DFT results

| Formula | Space group | experiment | Functional | Theoretical band-gap energy [eV] |
|---|---|---|---|---|
| aluminium sulphide | #167 | Al2S3 (α, P61): band gap 4.1 eV (300 K) | HSE06 | 3.4 |
| Zr6MnI12 | #148 | - | r²SCAN+rVV10 | 0.0 |
| lithium barium orthophosphate | #159 | - | HSE06 | 6.4 |
| Os2NiW | #63 | - | r²SCAN | 0.0 |
| Na2VO2N | C2/c | - | HSE06 | 3.0 |
| S2O5 | #2 | - | HSE06 | 6.3 |
| CsI3O2 | #166 | - | HSE06 | 0.9 |
| Ag3Ir(CN)6 | C2/m | - | r²SCAN | 3.7 |
| antimony oxysulfide | #11 | - | HSE06 | 0.5 |
| rhombohedral double perovskite TaBiBa2O6 | - | TaBiBa2O6 (R-3): band gap 3.2 eV (film, 40 nm, optical absorption) | DD-RSH-CAM with spin-orbit coupling | 3.7 |
| HgCaO2 | #166 | - | HSE06 | 3.9 |
| gold(III) oxide chloride | #14 | - | r²SCAN+rVV10 | 0.7 |
| Nb4Na2O11 | #35 | Nb4Na2O11 (C2/c): band gap 3.6 eV (powder) | GW (G0W0@r²SCAN) | 3.6 |
| Sn2SeBr2 | #11 | - | HSE06 | 1.6 |
| ZnCuNaTe2 | #119 | - | r²SCAN+rVV10 | 0.9 |
| Li2CuBr2Cl | Cmc21 | - | HSE06 | 3.5 |